1. orthorhombic GdZrBi4 (space group Pnnm, #58): PBE+U net magnetic moment μ 1.2 Bohr magnetons per atom
2. θ-TaN (space group P-6m2, #187), biaxially strained by +0.5% in the (0001) plane: PBE+SOC calculated band gap 0.0 eV; vs experiment: unstrained TaN (ε, hexagonal B35): band gap = 0 eV (a metal, no gap)
3. anti-Ruddlesden-Popper Sr4Sb2O (space group I4/mmm): SCAN E_f -1.8 eV atom⁻¹
4. trigonal InGa3Se2S2 (space group P3m1, #156): r2SCAN+D4 E_f -0.7 eV atom⁻¹
5. NaCl-type SrS, at a pressure of 3 GPa: GGA-PBEsol calculated lowest direct bandgap 2.648 eV; vs experiment: SrS (NaCl type, Fm-3m) at ambient pressure: smallest direct gap = 4.83 eV (single crystal, 2 K, direct gap at X point)
6. rhombohedral IrNi3Sn4 (space group R3m, #160): PET-OMat-S (machine-learned potential) E_f -0.1 eV atom⁻¹
7. cubic SrPbCrNbO6 (space group F-43m, #216), biaxially strained by -1.5% in the (001) plane: GGA-PBE atomic volume 12 Å³/atom
8. tetragonal NiFe (space group P4mm, #99), Cmm2 starting geometry: optB88-vdW net magnetic moment μ 1.6 Bohr magnetons per atom; vs experiment: Fe0.5Ni0.5 (alloy, Fm-3m): saturation moment per atom = 1.65 μB (magnetisation)
9. tetragonal HfGeO4 (space group P-421m, #113): MACE-MPA-0+D3(BJ) (machine-learned potential) E_f -2.8 eV atom⁻¹
10. monoclinic Pb6SeTe5 (space group P2/m, #10), shear strain of +3% between the [100] and [001] directions: GFN1-xTB (tight binding) strain energy per atom 9.694 meV atom⁻¹, tangential stress 3.556 GPa
11. orthorhombic Hf2GeSiO8 (space group Pmmm, #47): SevenNet-l3i5 (machine-learned potential) lowest zone-center optical phonon frequency (negative if imaginary) 74.43 1/cm
12. cubic CsAu (space group Pm-3m, #221), uniaxial strain ∥ [111]: -2.25%, transverse dimensions constant: LDA mean NN distance 3.434 Å, minimum first-shell distance around Au 3.434 Å, longest Au–neighbour distance in the first coordination sphere 3.504 Å
13. hexagonal La2O2S (space group P-3m1, #164), shear strain of +4.5% between the [11-20] and [1-100] directions: GGA-PBE lowest zone-center optical phonon frequency (negative if imaginary) 97.57 1/cm, mean clamped-ion dielectric constant 5.242, long-wavelength refractive index n_∞ averaged over polarisation directions 2.290; vs experiment: unstrained La2O2S (P-3m1): electronic permittivity = 4.67; unstrained La2O2S (hexagonal, P-3m1): refractive index = 2.2 (single crystal)
14. trigonal Ti4Se3Te5 (space group P3m1, #156): rev-vdW-DF2 E_f -0.8 eV atom⁻¹
15. W5Ge3 (space group P63/mcm), +2.25% biaxial strain in the (0001) plane, other dimensions held: rev-vdW-DF2 DOS near E_F (about ±0.4 eV) 0.730 states/eV per atom
16. orthorhombic TiPtCuAl3 (space group Amm2, #38): r²SCAN longest Al–neighbour distance in the first coordination sphere 2.841 Å
17. orthorhombic GeSnO3 (space group Amm2, #38): MACE-MPA-0 (machine-learned potential) E_f -1.4 eV atom⁻¹
18. HgSn2ZnO4 (space group P4/nmm): PBE+D3(BJ) atomic volume 16 Å³/atom
19. hexagonal InGaS2 (space group P63mc, #186): vdW-DF-cx hole effective mass (harmonic mean over directions) 0.322 mₑ
20. orthorhombic TaNb3C2N2 (space group Pmm2, #25), (001) plane strained biaxially by +1.5%, remaining dimensions unchanged: BLYP DOS near E_F (about ±0.2 eV) 0.610 states/eV per atom, strain energy per atom 11.29 meV atom⁻¹, ⟨σ_∥⟩ (tension positive) 9.834 GPa
21. 1T-PtS2 (space group P-3m1), -3.6% biaxial strain in the (0001) plane: GFN1-xTB (tight binding) lowest zone-center optical phonon frequency (negative if imaginary) -340.1 1/cm
22. HfNb2MoSi4 (space group Pmmm), at 10 GPa: GGA-PBEsol atomic volume 15 Å³/atom
23. trigonal Sn3Ge5 (space group P3m1, #156), -1% uniaxial deformation along [1-100]: PET-OMat-S+D3(BJ) (machine-learned potential) atomic volume 27 Å³/atom
24. monoclinic Ni3Bi2S2 (space group C2/m, #12): GGA-PBEsol DOS near E_F (about ±0.4 eV) 0.394 states/eV per atom